Crystal  Symmetry  Case  Functional  Calculated band gap [eV]  experimental value
hexagonal AlInMg2O5  #194  -  r2SCAN+D4  3.31  -
Mo3S4Se2  -  sheet, +1% biaxial strain in its plane  PBE  1.68  -
Pb3Hg3Sb2WO14  P321  -  HSE06@PBE  2.99  -
tetragonal Li3SbO4  #139  +1.6% biaxial strain in the (001) plane  HSEsol  3.43  -
HfZrO4  P21/c  +3.38% shear strain between [001] and [010]  HSE06@PBE  5.72  -
MgCd2Te3  Imm2  -  SCAN  1.61  -
BaSc2ZrS4  C2/m  +0.75% biaxial strain in the (001) plane  WC  0.00  -
trigonal In4Se3S  #164  P-3m1 order with 17% unlike pairs  PBE0@PBE  1.67  -
trigonal MoWN2  #156  at 2 GPa  r²SCAN  0.00  -
β-Zn2BaAs2  #139  -  LDA  0.00  band gap = 0.23 eV (tetragonal ThCr2Si2-type (beta), ceramic, four-probe dc conductivity)
monoclinic In2CdSe2Te2  #5  -3% uniaxial strain along [100]  PBE  0.56  -
monoclinic Sb4S3Te3  #12  -1.5% biaxial strain in the (100) plane  PBE+D3(BJ)  0.00  -